First-principles data

| Compound | Space group | Case | lab value | Functional | Remark | Theoretical band gap [eV] |
|---|---|---|---|---|---|---|
| anticotunnite sodium sulphide | - | - | - | HSEsol | - | 3.21 |
| RbGd2F7 | C2/m | - | - | DFT (PBE) | - | 3.79 |
| LuBiO3 | R3c | - | - | DFT (r2SCAN) | - | 3.48 |
| beryllium sulfate (BeSO4) | Cc, No. 9 | - | - | DD-r2SCANH | - | 11.78 |
| 1T-zirconium disulfide | - | start: r²SCAN | band gap = 1.68 eV (C6, indirect) | GW (G₀W₀@r2SCAN) | - | 1.94 |
| Bi1 Li1 S2 | R-3m, No. 166 | - | - | hybrid DFT (HSE06) | - | 2.02 |
| Mn1 N2 Na2 | I-4, No. 82 | - | - | hybrid DFT (HSE06) | - | 0.18 |
| F6 Hg4 Se1 | Fd-3m, No. 227 | - | - | DD-r2SCANH with spin-orbit coupling | - | 2.93 |
| Dy1 Li1 Pb1 | F-43m, No. 216 | - | - | DFT (r2SCAN) | 4f levels left out | 0.00 |
| CuMnSeBr | P4/nmm | - | - | DFT (PBE) | - | 0.86 |
| ScCrVO7 | R3 | - | - | PBE+U | - | 2.03 |
| arsenic(III) sulfide (As2S3) | P63cm, No. 185 | - | As2S3 (orpiment, P21/c): band gap = 2.6 eV (approximate) | hybrid DFT (HSE06) | - | 2.33 |
| Al1 B1 O4 Sr1 | P63, No. 173 | - | - | hybrid DFT (HSE06) | - | 5.98 |
| cesium bismuth bromide (Cs3Bi2Br9) | R32, No. 155 | - | Cs3Bi2Br9 (layered vacancy-ordered triple perovskite, P-3m1): optical gap = 2.58 eV (powder, 300 K, diffuse reflectance) | hybrid DFT (HSE06) | - | 4.09 |
| SrGaSi | P-6m2 | - | - | DFT (PBE) | - | 0.00 |
| silver tetrafluoroaurate (AgAuF4) | P4/mbm, No. 127 | - | - | hybrid DFT (HSE06) | - | 2.80 |
| N4 S1 U5 | P63/mmc, No. 194 | - | - | DFT (r2SCAN) | - | 0.00 |
| ReGaGe | I4mm | - | - | DFT (r2SCAN) | - | 0.09 |
| Ru1 Si1 Th1 | I41md, No. 109 | - | - | DFT (r2SCAN) | - | 0.00 |
| lead(II) oxide (PbO) | Fm-3m, No. 225 | - | PbO (phase not stated): band gap = 1.9 eV (298 K) | DFT (r2SCAN) | - | 0.00 |
| Li2 N2 Zn1 | P42/nmc, No. 137 | - | - | DFT (r2SCAN) | - | 0.00 |
| Ag1 Au1 Br3 Cl1 | Cc, No. 9 | - | - | r2SCAN+rVV10 | - | 0.68 |
| CaBe3O4 | Ama2 | - | - | hybrid DFT (HSE06) | - | 5.62 |
| Ba1 Ga2 S6 Sn1 | P1, No. 1 | - | - | HSEsol | - | 3.31 |
| B1 La1 Se3 | Pna21, No. 33 | - | - | DFT (PBE) | - | 1.86 |
| barium cyanamide (BaCN2) | I4/mcm, No. 140 | - | - | hybrid DFT (HSE06) | - | 3.86 |
| Cs2 Li1 O6 Os1 | Fmm2, No. 42 | - | - | DFT (r2SCAN) | - | 1.49 |
| columbite calcium metaniobate | - | - | - | DD-r2SCANH with spin-orbit coupling | - | 6.39 |
| Al1 Li1 O4 Ti1 | Imma, No. 74 | - | - | DD-r2SCANH | - | 5.45 |
| Bi1 K1 O2 | C2/c, No. 15 | - | - | hybrid DFT (HSE06) | - | 2.62 |
| IrAsTe | P213 | - | - | hybrid DFT (HSE06) | - | 1.45 |
| Ga1 Ge1 Na3 O5 | P212121, No. 19 | - | - | r2SCANh | - | 4.23 |